DFT results

Calculations on the (110) surface plane of tetragonal Mg₃La₄Sc (space group P4/mmm) (5.5 Å thick) with r2SCAN yield a surface energy per unit area of 0.84 J/m².
Calculations on orthorhombic Li₈O₂Br₃Cl (space group Amm2) with vdW-DF3-opt2 yield a ΔE_mix vs. I4/mmm Li₄OBr₂ and I4/mmm Li₄OCl₂ of 3.564 meV/atom.
Experimentally, BaCoP2O7 (P-1) has a = 5.323 Å (diffraction, on the paper's own axes). Calculations on triclinic BaCoP₂O₇ (space group P1̄) with HSE06 yield a lattice parameter a of 5.334 Å, a b-axis lattice constant of 7.479 Å and a c of 7.609 Å.
With r²SCAN+rVV10, we obtain for the (110) surface of ScSbSe (space group P4/nmm) (5.4 Å film) a work function φ of 3.50 eV.